First-principles data

Task: estimate the PBEsol result for a neutral Hf vacancy in orthorhombic ordered Hf₀.₅Zr₀.₅N (Pmmn, orthorhombic) (32-atom host supercell).
Answer: average DOS within approximately ±0.4 eV of the Fermi level 0.271 states/eV per atom

Task: estimate the PBEsol result for the (100) surface of IrPd3 (I4/mmm) (3.9 Å film).
Answer: electron work function 5.30 eV

Q: What does r2SCAN give for the (100) face of orthorhombic BeGeN₂ (Pna2₁, orthorhombic) (t_film = 10.3 Å)?
A: The calculated minimum vertical band gap is 1.752 eV.
Measurements on bulk BeGeN2 (Pmc21) find a band gap of 4.9 eV (powder, diffuse reflectance).

Q: What does MEAM (force field) give for the (100) face of monoclinic Ni-Cu compound NiCu₅ (C2/m, monoclinic) (t_film = 15.0 Å)?
A: The γ_surf is 1.44 J m⁻².

Task: estimate the HSE06 result for S substituting for I in a sheet of CaTlTeI (1 in 9).
Answer: substitution energy 1.85 eV

Q: What does r2SCAN give for the (101) surface of IrAuSn4 (P4/mmm) (15.0 Å film)?
A: The calculated Eg is 0.00 eV.

Q: What does vdW-DF-cx give for orthorhombic Mg₂InAsN₄ (Pmn2₁, orthorhombic)?
A: The volume is 13.3 Å³/atom.

Q: What does rev-vdW-DF2 give for an atomically thin sheet of rhombohedral Mg₂SeI₂ (R-3m, rhombohedral) (2-layer stack)?
A: The calculated Eg is 2.56 eV.

Task: estimate the vdW-DF2 result for Bi substituting for Sb (8-fold site) in BaCaZnSb2 (Cmc21) (1 in 12) (remark: doubtful: it includes the strain energy of another functional's geometry).
Answer: substitution energy 0.38 eV

Q: What does PBEsol+DMFT give for a slab model of the (010) surface of MnB₄ (manganese tetraboride) (film thickness ~11 Å)?
A: The long-time d-shell moment in the paramagnet (maximum over sites) is 0.455 Bohr magnetons, the maximum equal-time d-shell moment is 1.942 Bohr magnetons and the mass enhancement m*/m is 1.585.

Task: estimate the PBEsol result for the (010) surface of Sc3As2S (Immm) (8.0 Å film).
Answer: electron work function 3.59 eV

Task: estimate the HSE06 result for the (110) surface of Ti3FeN (Cmcm) (8.6 Å film).
Answer: calculated Eg 0.00 eV

Task: estimate the AM05 result for Co at the Fe position in monoclinic Zr₃FeSi₃ (zirconium iron silicide) (C2/m, monoclinic) (sublattice concentration 1/6) (remark: doubtful: it includes the strain energy of another functional's geometry).
Answer: substitution energy -0.23 eV

Q: What does HSE06 give for the (001) face of orthorhombic LaFeSi₂ (lanthanum iron silicide) (Cmcm, orthorhombic) (t_film = 4.0 Å) (remark: doubtful)?
A: The electron work function is 3.54 eV.

Q: What does HSEsol give for the (0001) face of rhombohedral La₂Pd₆B (lanthanum palladium boride) (R-3m, rhombohedral) (t_film = 20.5 Å)?
A: The calculated Eg is 0.00 eV.

Task: estimate the WC result for Pb at the Al position in tetragonal AgAlGeO₄ (I-4, tetragonal) (sublattice concentration 1/5) (remark: doubtful: it includes the strain energy of another functional's geometry).
Answer: substitution energy 6.13 eV

Q: What does r2SCAN+D3(BJ)-ATM give for a neutral In-on-Sc antisite (site 3 of 6) in rhombohedral YSc₆InN₈ (yttrium scandium indium nitride) (R3m, rhombohedral) (supercell size: 48 atoms, reference: pure elements) (remark: doubtful: it includes the strain energy of another functional's geometry)?
A: The E_form is 4.71 eV.

Q: What does PET-OMAD-S (machine-learned potential) give for monoclinic SrInClBr₂ (P2₁/m, monoclinic)?
A: The formation energy from the elements is -1.70 eV/atom.

Task: estimate the HSE06 result for a neutral Br vacancy in a sheet of YHBrI (36-atom host supercell) (remark: doubtful: differences from other cells or methods may come from unequal k-meshes, smearings or other settings).
Answer: largest local magnetic moment (spin contribution) 0.058 Bohr magnetons

Q: What does r2SCAN+SOC give for the (110) face of orthorhombic platinum monosilicide (t_film = 7.6 Å)?
A: The electron work function is 4.87 eV.
Experimentally, PtSi (Pnma) has a work function of 4.97 eV.

Task: estimate the PBEsol+D3(BJ) result for Na2Te2AsPO10 (P1).
Answer: me* 1.48 m0

Task: estimate the r2SCAN result for monoclinic Cs₃IrF₆ (cesium iridium fluoride) (C2/m, monoclinic).
Answer: calculated maximum gap around the Fermi energy 3.078 eV and calculated E_gap (HOMO-LUMO) 3.078 eV

Task: estimate the PET-OMat-S (machine-learned potential) result for the (0001) face of C40 tantalum digermanide (P6₄22, hexagonal) (t_film = 4.5 Å).
Answer: γ_surf 1.46 J m⁻²

Q: What does r2SCAN give for Bi at the Sn position in monoclinic La-Pt-Sn compound LaPt₃Sn (P2, monoclinic) (sublattice concentration 1/6)?
A: The substitution energy is 0.94 eV.

Q: What does HISS+SOC give for triclinic ordered Al₀.₁₂₅Ga₀.₈₇₅P₀.₅As₀.₅ (P-1, triclinic)?
A: The average DOS within approximately ±0.4 eV of the Fermi level is 0.278 states/eV per atom.

Task: estimate the HSE06 result for the (010) surface of V5Ru6Si (Cmmm) (19.0 Å film).
Answer: average DOS within approximately ±0.2 eV of the Fermi level 0.682 states/eV per atom

Task: estimate the PBEsol result for N at the O position (next to 1 Ti) in monoclinic K₂Ti₂O₅ (potassium dititanate) (C2/m, monoclinic) (sublattice concentration 1/20).
Answer: substitution energy 5.58 eV

Q: What does HISS give for trigonal Au-Cu-In-Sn compound Au₃CuIn₂Sn₆ (P-3m1, trigonal)?
A: The calculated Eg is 0.00 eV.

Q: What does HSE12s give for the (100) face of orthorhombic Ta-W-Mo compound TaWMo₂ (Immm, orthorhombic) (t_film = 11.1 Å)?
A: The average DOS within approximately ±0.2 eV of the Fermi level is 0.568 states/eV per atom.

Q: What does r2SCAN give for Ga at the Sn position (next to 4 Ge) in trigonal ordered Sn₀.₃₁₂₅Ge₀.₄₃₇₅Si₀.₂₅ (P3m1, trigonal) (sublattice concentration 1/15)?
A: The a is 4.132 Å, the lattice parameter c is 27.43 Å, the average distance from the dopant site to its 4 nearest neighbors is 2.442 Å and the per-atom volume change ΔV/V0 is -1.377 %.

Task: estimate the HSEsol result for Ni at the Pt position in A15 Nb₃Pt (sublattice concentration 1/8).
Answer: average DOS within approximately ±0.4 eV of the Fermi level 0.829 states/eV per atom

Task: estimate the LDA (VWN) result for a slab model of the (100) surface of Nb-Pt compound NbPt (thickness ≈ 9 Å, Ti substituted for the outermost Nb).
Answer: average DOS within approximately ±0.2 eV of the Fermi level 1.359 states/eV per atom